Crystal; Symmetry; System; Theory; Remark; Largest on-site spin moment [μ_B]; experiment
As2BaNi2O8; #148; -; DFT-PBEsol; -; 1.565; ordered moment 2 μB (for Ni, 4.2 K, neutron diffraction)
Hf2S3Se3V; #8; 2D slab, thickness 1 layer; HSE12s; -; 1.831; -
ClO3SeSm(010) slab; #62; film 7.1 angstroms in thickness; hybrid DFT (HSE06); -; 4.880; -
RbGdTe4; P4/nbm; (100) surface, 13.5 Å film; DFT-PBEsol; -; 6.986; -
CrN4Ti3; #166; -; HSEsol; -; 2.392; -
C15 Al2Pu; -; -; DFT (r2SCAN); -; 5.176; -
BaMnP2O7; P-1; -; DFT-PBEsol; -; 4.027; -
MnBiSe2I; C2/m; -; optB88-vdW+U; not the ground state; 4.558; -
Cu2NiO3(100) slab; #59; film 5.9 angstroms in thickness; hybrid DFT (HSE06); not the ground state; 1.727; -
KPrO2; R-3m; (11-20) surface, 3.6 Å film; DFT-PBEsol; doubtful: the result may have an error that comes from the set-up or the analysis; 1.676; -
LiO2Cl; -; S substituting for Cl in a sheet, 1 in 8; DFT-PBEsol; doubtful: two programs disagree under PBEsol; 0.340; -
Cl2MnO2Sn2; #12; 2D slab, thickness 1 layer; rVV10; not the ground state; 4.160; -
CrAlSe3; P21/m; sheet, 2 layers; revTPSS; -; 3.021; -
trilayer nickelate La438; -; nickel-site chromium (CrNi) (site 1 of 2), site fraction 1/6; DFT-PBEsol; doubtful: differences from other cells or methods may come from unequal k-meshes, smearings or other settings; 2.619; -
BaV2P4O14; P-1; -; TM; -; 1.809; -
MgMn2F6; R-3; (0001) surface, 10.1 Å film; DFT (r2SCAN); -; 4.437; -
potassium hexafluoroosmate(V); #148; (11-20) surface, film 11.3 angstroms in thickness; DFT (r2SCAN); -; 2.286; -
M-yttrium niobate; -; yttrium-site molybdenum (MoY), site fraction 1/4; r²SCAN+rVV10; doubtful: differences from other cells or methods may come from unequal k-meshes, smearings or other settings; 1.883; -
CuFePd3(100) slab; #63; film 7.8 angstroms in thickness; DFT-PBEsol; -; 3.324; -
SrCa5Ir2O12; P1; -; DFT-PBEsol; doubtful; 1.510; -
AgF6Ru; #148; -; DFT-PBEsol; -; 1.988; -
LaMnO6Sb(11-20) slab; #149; film 7.7 angstroms in thickness; TASK; -; 3.059; -
ZrRuFeSn; F-43m; (110) surface, 8.9 Å film; hybrid DFT (HSE06); -; 2.796; -
Rb2LiCrI6; P-3m1; (10-10) surface, 6.8 Å film; r²SCAN+rVV10; -; 3.182; -